{"formula": "SbF3", "sg": "Pnma", "experiment": "SbF3 (Ama2): field gradient asymmetry 0.052 (for Sb, at 298 K, by nuclear quadrupole resonance), quadrupole coupling 527.1 MHz (for Sb, for ¹²¹Sb, at 298 K, by nuclear quadrupole resonance)", "xc": "r2SCAN+rVV10", "main component V_zz of the EFG tensor at Sb [×10²¹ V/m²]": -34.8, "η_Q(Sb)": 0.02, "unsigned quadrupole coupling constant (QCC) of Sb [MHz]": 457, "highest Sb NQR frequency [MHz]": 137}
{"formula": "AgMnTaS₄", "sg": "#74", "xc": "DFT-r2SCAN", "main component V_zz of the EFG tensor at Ta [×10²¹ V/m²]": 9.09, "η_Q(Ta)": 0.69, "unsigned quadrupole coupling constant (QCC) of Ta [MHz]": 697, "highest Ta NQR frequency [MHz]": 142}
{"formula": "LiGdOS", "sg": "#129", "xc": "DFT-r2SCAN", "main component V_zz of the EFG tensor at Li [×10²¹ V/m²]": -0.036, "η_Q(Li)": 0.00, "unsigned quadrupole coupling constant (QCC) of Li [MHz]": 0.035, "highest Li NQR frequency [MHz]": 0.017, "main component V_zz of the EFG tensor at Gd [×10²¹ V/m²]": 14.0, "η_Q(Gd)": 0.00}
{"formula": "Sr₂PdAl₃", "sg": "#166", "xc": "DFT-r2SCAN", "main component V_zz of the EFG tensor at Sr [×10²¹ V/m²]": -0.20, "η_Q(Sr)": 0.00, "unsigned quadrupole coupling constant (QCC) of Sr [MHz]": 1.47, "highest Sr NQR frequency [MHz]": 0.245, "main component V_zz of the EFG tensor at Pd [×10²¹ V/m²]": -3.05, "η_Q(Pd)": 0.00}
{"formula": "Y₂Hf₂N₃", "sg": "#12", "xc": "DFT-r2SCAN", "main component V_zz of the EFG tensor at Y [×10²¹ V/m²]": -1.58, "η_Q(Y)": 0.48, "main component V_zz of the EFG tensor at Hf [×10²¹ V/m²]": -20.9, "η_Q(Hf)": 0.60, "unsigned quadrupole coupling constant (QCC) of Hf [MHz]": 1706, "highest Hf NQR frequency [MHz]": 352}
{"formula": "CsAgZnS₂", "sg": "#67", "xc": "r2SCAN+rVV10", "main component V_zz of the EFG tensor at Cs [×10²¹ V/m²]": 2.24, "η_Q(Cs)": 0.68, "unsigned quadrupole coupling constant (QCC) of Cs [MHz]": 0.186, "highest Cs NQR frequency [MHz]": 0.038, "main component V_zz of the EFG tensor at Ag [×10²¹ V/m²]": -22.8, "η_Q(Ag)": 0.36}
{"formula": "La₂Pt₄AuGa₃", "sg": "#115", "xc": "DFT-r2SCAN", "main component V_zz of the EFG tensor at La [×10²¹ V/m²]": 5.46, "η_Q(La)": 0.93, "unsigned quadrupole coupling constant (QCC) of La [MHz]": 27.2, "highest La NQR frequency [MHz]": 5.29}
{"formula": "PdCrF6", "sg": "P-1", "xc": "r2SCAN+U", "main component V_zz of the EFG tensor at Cr [×10²¹ V/m²]": -4.71, "η_Q(Cr)": 0.12, "unsigned quadrupole coupling constant (QCC) of Cr [MHz]": 17.1, "highest Cr NQR frequency [MHz]": 8.57}